At the SevenNet-l3i5 (machine-learned potential) level, ZrGeO4 (zirconium germanate) [Cmmm] (-0.75% [100] uniaxial strain) shows a cell volume per atom of 11.5 A^3/atom. When unstrained ZrGeO4 (I41/a) is measured, the volume is 10.41 Å³/atom (diffraction).
According to PBEsol, MgOSc3 [Pm-3m] (sheared by +1.5% between the [110] and [001] axes) has a N(E) within ~0.2 eV of E_F of 0.559 states/eV per atom, a ΔE vs. the undeformed cell of 0.945 meV per atom and a τ of 1.146 GPa.
At the PBEsol level, NaAuF4 (sodium tetrafluoroaurate) [C2/m] shows an orientationally averaged electronic relative permittivity ε_r,∞ of 2.351 and a mean long-wavelength refractive index of 1.533.
According to LDA, BrCl2K [R-3m] has a lowest zone-centre optic mode frequency (negative when imaginary) of 65.89 cm⁻¹.
According to rev-vdW-DF2, BiLu2O6Sc [R3] has an average electron effective mass of 2.25 m₀.
At the vdW-DF-C09 level, H2ILa [R-3m] (sheared by +4.5% between the [11-20] and [1-100] axes) shows a ΔE vs. the undeformed cell of 4.847 meV per atom and a τ of 1.711 GPa.
At the WC level, ZnGeN2 [I-42d] (remark: doubtful: it includes the strain energy of another functional's geometry) shows a formation enthalpy of -0.28 eV/atom.
At the rev-vdW-DF2 level, ordered W0.5Mo1.5Nb [P4/mmm] shows a N(E) within ~0.2 eV of E_F of 0.540 states/eV per atom.
At the PBEsol level, AuInZr [P63mc] shows a N(E) within ~0.2 eV of E_F of 0.322 states/eV per atom, a G_VRH of 54.21 GPa, a VRH-averaged elastic modulus E of 140.1 GPa, an elastic stiffness c11 of 217.9 GPa, an elastic stiffness c12 of 112.0 GPa and an elastic stiffness c13 of 70.81 GPa.
According to r2SCAN+D3(BJ), ordered Bi2Te1.5S1.5 [Pmn21] (sheared by +2.25% between the [010] and [100] axes) has an average nearest-neighbor distance of 2.756 Å, a shortest Te–X distance (X in the first shell) of 2.897 Å and a maximum first-shell bond length around tellurium of 3.367 Å.
At the HSEsol level, Ge5SSe3Te [R3m] shows a cell volume per atom of 22.5 A^3/atom.
At the HISS level, CuO2SSi [Pmc21] shows a highest spin moment of any atom of 0.564 Bohr magnetons.
According to r2SCAN+D3(BJ), SbSBr [P3m1] (on the lattice of InSBr) has a computed smallest direct gap of 1.440 eV. When unstrained SbSBr (Pnma) is measured, the band gap is 2.2 eV (single crystal, photoconductivity spectrum).
According to HSEsol, Au2Rb2Se4Th [C2/m] (constrained to the Rb2ThAu2Te4 lattice) has a computed electronic band gap of 1.74 eV.
According to r²SCAN, Al3AsInSb3 [R3m] has a computed smallest direct gap of 0.227 eV.
At the PBEsol level, Mo2Si4VZr [Pmm2] shows a cell volume per atom of 14.8 A^3/atom.
According to HSE06, Cd3Se3TeZn [P3m1] has a computed smallest direct gap of 1.441 eV.
According to r²SCAN, CsNaMg2Sb2 [P4mm] has a ρ of 3.574 g/cm³, an average nearest-neighbor distance of 3.130 Å, a cell parameter a of 4.745 Å, a c of 9.243 Å and a ⟨d_NN⟩ (Sb site, 4-fold coordination) of 2.912 Å.
At the r²SCAN level, Cl3Rb [R-3m] shows a cell volume per atom of 43.8 A^3/atom.
According to HSE06, H2KO3PS [Cm] has a computed electronic band gap of 5.96 eV.
At the PET-MAD-S 1.6 (machine-learned potential) level, MgAl2SnAs4 [I-42m] shows a bulk modulus K of 59 GPa.
According to SG4, AsBa3H3P2Zn3 [R3] (remark: doubtful: it includes the strain energy of another functional's geometry) has a formation enthalpy of -0.69 eV/atom.
According to mBJ, ordered InP0.5Sb0.5 [Pmn21] has a computed electronic band gap of 0.22 eV.
At the PET-OMat-S (machine-learned potential) level, ordered Sr0.75Ca0.25Sb2 [Cm] shows a bulk modulus K of 31 GPa.